According to mBEEF, the neutral Pt vacancy (VPt) (site 1 of 5) in BiMg$_{3}$Pt$_{12}$ [P4/mmm] (32-atom host supercell) has an electronic density of states near the Fermi level (within about 0.4 eV) of 0.672 states/eV per atom. At the DFT-HSE06 level, Sr2IrCuO6 [I4/m] (remark: not the ground state) shows a net magnetization of 0.40 μB/atom. At the DFT-PBEsol level, Mn substituting for Mo (MnMo) (next to 6 Al and 8 Mo) in Al$_{3}$Mo$_{4}$ [I4/mmm] (1-in-20 replacement) shows a substitution energy of 0.23 eV. According to HSE06+D3(BJ), Br substituting for S (BrS) (next to 3 Mo) in Mo$_{3}$NbS$_{4}$Se$_{4}$ [Pmm2] (1-in-16 replacement) has an electronic density of states near the Fermi level (within about 0.4 eV) of 0.198 states/eV per atom. At the HSE12s level, the (110) face of Bi$_{2}$GaIn [C2/m] (film thickness 8.5 Å) shows a calculated energy band gap of 0.00 eV. At the r2SCAN+rVV10 level, the (110) surface of Ti4WRu3 [P4/mmm] (8.6 Å film) shows a work function Φ of 4.74 eV. At the r2SCAN+D3(BJ) level, GePd$_{2}$Si [P4mm] shows an electronic density of states near the Fermi level (within about 0.4 eV) of 0.255 states/eV per atom. According to EAM (force field), CoFe$_{8}$Ni [P3m1] has a C44 of 31.71 GPa and a Poisson's ratio ν$_{H}$ in the Hill approximation of 0.377. According to DFT-r2SCAN, S substituting for P (site 1 of 2) in In3PAs2 [Pm] (1 in 4) has a calculated ε(lowest unoccupied) − ε(highest occupied) of 0.000 eV. At the rVV10 level, neutral vanadium on the Mo site (next to 6 S) in Mo$_{3}$S$_{6}$Se$_{2}$V [Cm] (24-atom cell, chemical potentials of the pure elements) shows a ΔE$_{f}$ of -0.03 eV. According to N12-SX, the (100) face of CASN (CaAlSiN$_{3}$) [P2$_{1}$] (film thickness 9.8 Å) (remark: doubtful: it includes the strain energy of another functional's geometry) has an E$_{surf}$ of 1.60 J/m^2. At the DFT-HSE06 level, the (010) face of AgAuK$_{2}$S$_{2}$ [C2/m] (film thickness 12.6 Å) shows a calculated E$_{g}$ (direct) of 3.018 eV. At the EAM (force field) level, the (110) face of Al$_{3}$Co$_{2}$Fe [P4/mmm] (film thickness 4.0 Å) shows an E$_{surf}$ of 1.22 J/m^2. At the LMBJ level, monocalcium aluminate (CaAl$_{2}$O$_{4}$) [P2$_{1}$/m] shows a reciprocal of the direction-averaged inverse hole effective mass of 1.377 m0. According to DFT-HSE06, C$_{4}$O$_{3}$Ti$_{8}$ [C2/m] has an electronic density of states near the Fermi level (within about 0.4 eV) of 0.305 states/eV per atom. At the DFT-PBEsol level, the (11-20) surface of Nb2CuCS2 [P3m1] (5.0 Å film) shows an E$_{surf}$ of 1.44 J/m^2. According to DFT-HSE06, CN$_{2}$Ta$_{2}$W [P3m1] has an electronic density of states near the Fermi level (within about 0.4 eV) of 0.054 states/eV per atom. According to HISS, the (010) face of Al$_{2}$GaHf$_{3}$NiPd$_{2}$ [Amm2] (film thickness 18.2 Å) (remark: doubtful: it includes the strain energy of another functional's geometry) has an E$_{surf}$ of 2.22 J/m^2. At the DFT (LDA) level, Se substituting for O (site 1 of 3) in NaPb2O6I [P21/c] (1 in 24) (remark: doubtful: it includes the strain energy of another functional's geometry) shows a substitution energy of 3.60 eV. At the DFT-HSE06 level, the (100) face of HfMo$_{2}$Nb$_{6}$ [C2/m] (film thickness 9.8 Å) (remark: doubtful: it includes the strain energy of another functional's geometry) shows an E$_{surf}$ of 2.95 J/m^2. According to HSEsol, a thin (001)-oriented layer of silver nickelate (AgNiO$_{2}$) (around 7 Å in thickness, indices relative to the ordered structure's axes, outermost Ag exchanged for Cu) has a highest spin magnetic moment among all atomic sites of 1.276 Bohr magnetons. At the HISS level, a sheet of AsP [P3m1] (4 layers) shows a calculated energy band gap of 0.62 eV. In experiments on bulk P0.5As0.5 (alloy, Cmce), the band gap is 0.26 eV (absorption edge from polarised infrared reflection). According to DFT-HSE06, Ge substituting for As (GeAs) (site 2 of 4) in As$_{2}$BaIn$_{2}$ [P2/m] (1-in-16 replacement) has a substitution energy of 1.54 eV. According to WC, the (11$\bar{2}$0) face of CuNiTa [P$\bar{6}$m2] (film thickness 6.2 Å) has a work function Φ of 4.66 eV. At the SevenNet-0 (machine-learned potential) level, PdAsO4 [I41md] shows a lowest zone-center optical phonon frequency (negative if imaginary) of 90.36 cm⁻¹. According to SCAN0, N$_{3}$Sr$_{3}$Ta [Cmcm] has a calculated energy band gap of 2.60 eV. At the DFT-PBEsol level, neutral Al on the Pt site (AlPt) (site 1 of 2) in Al$_{10}$Cu$_{2}$Pt$_{3}$ [I4/mmm] (30-atom cell, chemical potentials of the pure elements) (remark: doubtful) shows a ΔE$_{f}$ of 2.93 eV. According to DFT-HSE06, neutral Ca on the Bi site (CaBi) in BiCaIn$_{2}$ [P4/mmm] (32-atom cell, chemical potentials of the pure elements) (remark: doubtful: it includes the strain energy of another functional's geometry) has a ΔE$_{f}$ of 0.44 eV. According to DFT-PBEsol, a neutral Te-on-Cu antisite in CuCo2Te4 [I41/amd] (28-atom cell, from the pure elements) has a ΔE$_{f}$ of 2.55 eV. At the MACE-MPA-0 (machine-learned potential) level, Ni substituting for Pd (NiPd) in CuHfInPd [F$\bar{4}$3m] (1-in-8 replacement) shows a substitution energy of 0.60 eV. According to HSE12, IrRhNi2 [I-4m2] has an electronic density of states near the Fermi level (within about 0.4 eV) of 0.616 states/eV per atom. According to DFT-PBEsol, Pt substituting for Zn (PtZn) in kesterite-type CZTS (1-in-4 replacement) (remark: doubtful: the moment doesn't fit the electron count, so bands are partly filled on this k-mesh) has a net spin magnetization integrated over the cell of 0.667 Bohr magnetons and a highest spin magnetic moment among all atomic sites of 0.166 Bohr magnetons.